Calculated properties

SbAsS3 (space group Pmn21) | r2SCAN+D3(BJ) | lowest optical phonon at the zone centre (negative if imaginary): -61.21 cm⁻¹
K2TlInCl8 (space group I-4) | PBEsol | static dielectric constant: 8.3
OsCeSi3 (space group I4mm) | r2SCAN (remark: without LO-TO splitting) | highest zone-center phonon: 417 cm⁻¹
Pd2CuIn (space group I4/mmm) | r2SCAN | lowest optical phonon at the zone centre (negative if imaginary): 118.2 cm⁻¹ | resistivity from phonons at 300 K (in the basal plane): 4.632 μΩ cm | resistivity from phonons at 300 K (along c): 2.478 μΩ cm | electron-phonon coupling constant λ: 0.150 | electrons' mean free path at 300 K: 32.48 nm
CsAsN2 (space group Fd-3m) | N12-SX (remark: doubtful) | hole mass (harmonic mean over directions): 1.023 m_e
In4NiPd2 (space group R-3m) | r2SCAN | density of states within about 0.2 eV of the Fermi level: 0.488 states/eV per atom
SnPb5SiC (space group I-4) | HSE12s | volume: 30.6 Å³ per atom
AgCd2InSe2S2 (space group Fmm2) | r2SCAN+D3(BJ) (remark: doubtful: it includes the strain energy of another functional's geometry) | formation energy: -0.67 eV per atom
beta-cristobalite SiO2 (space group I-42d), +2% uniaxial strain along [100] | non-SCC DFTB (tight binding) | volume: 14.4 Å³ per atom; vs measured: unstrained SiO2 (P3221): volume 12.57 Å³/atom (diffraction)
ZnNi4Sb (space group C2/m) | RPA@r2SCAN | formation energy: -0.11 eV per atom
Pt3Mn2 (space group I4/mmm) | r2SCAN (remark: not the ground state) | transverse speed of sound in a polycrystal: 2.206 km/s | elastic Debye temperature: 298.3 K
Ti3InN (space group Cmmm) | HSE06 | density of states within about 0.2 eV of the Fermi level: 0.540 states/eV per atom
HgTe (space group P4_2/mnm), +0.5% biaxial strain parallel to (001) | HSE06 | energy relative to the unstrained cell: 0.305 meV/atom | mean in-plane stress, positive in tension: 0.261 GPa
Pt2Ta (space group Immm) | HSE06 (remark: doubtful: it includes the strain energy of another functional's geometry) | energy relative to the I4/mmm structure: 40.61 meV/atom
NbZrN2 (space group Pmma) | PBEsol | bulk modulus: 298 GPa
RbLaSTe (space group R3m) | PET-MAD-S 1.6 (machine-learned potential) | shear modulus (Hill average): 19.52 GPa | Young's modulus (Hill average): 48.65 GPa | elastic constant C11: 63.67 GPa | elastic constant C12: 18.79 GPa | elastic constant C13: 19.01 GPa | elastic constant C33: 48.66 GPa
Zn3PbO4 (space group P-4m2) | vdW-DF2 (remark: without LO-TO splitting) | highest zone-center phonon: 451 cm⁻¹
MoW5N6 (space group P-62m) | PET-OMat-S (machine-learned potential) | shear modulus (Hill average): 133.9 GPa | Young's modulus (Hill average): 357.2 GPa | elastic constant C11: 595.3 GPa | elastic constant C12: 211.9 GPa | elastic constant C13: 264.4 GPa | elastic constant C33: 551.3 GPa
ThCs2Br6 (space group P-3m1) | MGGAC | computed band gap: 4.56 eV
AlHf2Si2 (space group Immm) | r2SCAN | formation energy: -0.67 eV per atom
MgPb2S2Se (space group P-3m1) | GLLB-SC | hole mass (harmonic mean over directions): 0.287 m_e
IrIn6 (space group P4/mmm), -3% biaxial strain in the (110) plane | HISS | volume: 23.0 Å³ per atom
AlGa3N3As (space group Cm) | HSE06 | density of states within about 0.2 eV of the Fermi level: 0.014 states/eV per atom
ordered Cs0.5Li0.5I (space group P4/nmm) | PBEsol | formation energy: -1.55 eV per atom